Within r2SCAN and HSE06, Ag2SiF8 in No. 12 is found to have a static k value of 6.5.
InAgS2 in No. 33 was studied in r2SCAN meta-GGA, where its static k value equals 9.4.
Within r2SCAN meta-GGA, Li2O2 in No. 62 is found to have a static k value of 8.5.
Sc4Y3LaO12 in No. 6 was studied in r2SCAN meta-GGA, where its static k value equals 27.3.
Within PBEsol+U, Ca2CuRh3O8 in Cm is found to have a static k value of 17.4.
GaCdSbSe in No. 160 was studied in r2SCAN and r2SCAN+rVV10, where its static k value equals 12.8.
Within r2SCAN and PBEsol+U, VLa4OSe6 in No. 186 is found to have a static k value of 21.6.
Within r2SCAN and r2SCAN+rVV10, In5CuSe8 in No. 111 is found to have a static k value of 11.9.
BeBaSiO4 in No. 8 was studied in r2SCAN meta-GGA, where its static k value equals 9.1.
Within r2SCAN and r2SCAN+rVV10, CaSrS2 in No. 166 is found to have a static k value of 10.4.
SnGeS2 in Pmn21 was studied in r2SCAN and r2SCAN+rVV10, where its static k value equals 24.1.
In the lab, SnSrO3 (Pnma) shows a static permittivity of 12 (ceramic). Within r2SCAN meta-GGA, SnSrO3 in No. 148 is found to have a static k value of 10.3.
SnBaOTe in No. 62 was studied in r2SCAN and r2SCAN+rVV10, where its static k value equals 32.7.
Within r2SCAN+U, CoTbO3 in No. 62 is found to have a static k value of 15.7.
Within r2SCAN meta-GGA, Be2CaN2 in No. 140 is found to have a static k value of 14.0.
Within r2SCAN+rVV10 and HSE06, Gd2NBr3 in No. 2 is found to have a static k value of 10.5.
Within r2SCAN meta-GGA, FeB2 in No. 62 is found to have a static k value of 51.3.
Within r2SCAN and r2SCAN+rVV10, PtRb2As2 in No. 63 is found to have a static k value of 11.4.
Within r2SCAN meta-GGA, ReSm2O5 in No. 85 is found to have a static k value of 18.1.
X1-La2SiO5 was studied in r2SCAN meta-GGA, where its static k value equals 14.6.
orthorhombic FeLi3F6 was studied in r2SCAN+U and HSE06, where its static k value equals 8.5.
Within r2SCAN+rVV10 and HSE06, Bi2AuF12 in P-1 is found to have a static k value of 6.1.
Within r2SCAN and r2SCAN+rVV10, TaCu2RbSe4 in No. 40 is found to have a static k value of 7.8.
Ba2Ca2P2O in I4/mmm was studied in r2SCAN and r2SCAN+rVV10, where its static k value equals 21.8.
Sb2Te2Se in No. 160 was studied in r2SCAN and r2SCAN+rVV10, where its static k value equals 198.0.
Within r2SCAN+U and HSE06, ScMnO3 in No. 14 is found to have a static k value of 24.7.
Within r2SCAN meta-GGA, melilite-type Be2Dy2GeO7 is found to have a static k value of 12.0.
Within r2SCAN meta-GGA, ZrSrGe2O7 in No. 5 is found to have a static k value of 12.7.
Experiment gives MnCaO3 (Pnma) a static permittivity of 40 (polycrystal, ac impedance). Within r2SCAN+U and HSE06, perovskite MnCaO3 in No. 62 is found to have a static k value of 36.1.
Within r2SCAN and r2SCAN+rVV10, BeSe in No. 164 is found to have a static k value of 6.4.
Within r2SCAN meta-GGA, RbBa2N15 in No. 13 is found to have a static k value of 7.9.
In experiments on Ni3TeO6 (R3), the static permittivity is 11 (radio-frequency dielectric measurement). Within r2SCAN+U and HSE06, Ni3TeO6 in No. 146 is found to have a static k value of 9.4.